Calculated properties

TlHF2 [R-3m, rhombohedral] by PBEsol -> volume 19.3 Å³/atom
NiV2O6 [C2/m] by PET-OMat-S (machine-learned potential) (remark: doubtful: it relaxed to a cell whose proportions differ from the given one's by over 8%) -> volume 13.5 Å³/atom [experiment: NiV2O6 (P-1): volume 10.88 Å³/atom (diffraction)]
Ga5P4Sb [Cm, monoclinic] by r2SCAN+D3(BJ) -> volume 21.4 Å³/atom
WTe2 [R3m, rhombohedral] by optB88-vdW -> volume 26.9 Å³/atom